DFT results

* PuHgRb$_2$Cl$_6$ in P$\bar{1}$, No. 2: r2SCAN+rVV10 volume 33.1 Å³ per atom
* Nb2Te9 in P-1: DFT-HSE06 calculated band gap 0.94 eV
* BaNb4O11 in P6322: DFT-r2SCAN mean electron effective mass 2.90 electron masses
* IrGaAl in Pnma: DFT-r2SCAN field gradient Vzz (Ga) -7.27 ×10²¹ V/m², field gradient's asymmetry (Ga) 0.56, quadrupole coupling size (Ga) 30.1 MHz, highest NQR line (Ga) 15.8 MHz, field gradient Vzz (Al) -1.76 ×10²¹ V/m², field gradient's asymmetry (Al) 0.33
* K$_2$CsOCl in P4/mmm, No. 123: r2SCAN+rVV10 formation energy -1.57 eV per atom
* GaIn in P2$_1$/m, No. 11: DFT-r2SCAN plasma frequency 9.06 eV, rms Fermi velocity 14.2 ×10⁵ m/s, resistivity times mean free path 8.87 ×10⁻¹⁶ Ω m², lowest plasma frequency 8.25 eV, highest plasma frequency 10.32 eV, resistivity times mean free path along best axis 6.86 ×10⁻¹⁶ Ω m²
* Rb$_2$Sb$_4$S$_7$ in P$\bar{1}$, No. 2: r2SCAN+rVV10 volume 30.3 Å³ per atom [observed: Rb2Sb4S7 (P21/c): volume 28.39 Å³/atom (diffraction)]
* CaMnO3 in Imma: r2SCAN+U volume 10.3 Å³ per atom
* ZrRb$_2$SiO$_5$ in Pnma, No. 62: DFT-r2SCAN electron mass (along b) 0.53 m_e, electron mass (along c) 5.7 m_e, electron mass (along a) 47 m_e
* Bi$_2$In$_8$Ir in P$\bar{1}$, No. 2: DFT-r2SCAN mean Bader basin volume (Ir) 24.8 Å³, mean Bader basin volume (In) 25.2 Å³, mean Bader basin volume (Bi) 36.8 Å³
* C$_4$H$_8$N$_{16}$O$_2$ in P$\bar{1}$, No. 2: r2SCAN+rVV10 electron density of states mass 9.3 m_e, effective density of conduction states at 300 K 7.1e+20 per cm³, distance to the next conduction band 0.02 eV, hole mass 7.6 m_e, hole density of states mass 8.2 m_e, effective density of valence states at 300 K 5.9e+20 per cm³
* Sn$_3$Pd$_{12}$Co in P4/mmm, No. 123: DFT-r2SCAN electrons per atom (filled shells, Co 3d) 7.5, band centre from the Fermi level (filled shells, Co 3d) -2.82 eV, electrons per atom (filled shells, Pd 4d) 9.4, band centre from the Fermi level (filled shells, Pd 4d) -2.74 eV, electrons per atom (filled shells, Sn 5s) 1.4, band centre from the Fermi level (filled shells, Sn 5s) -7.60 eV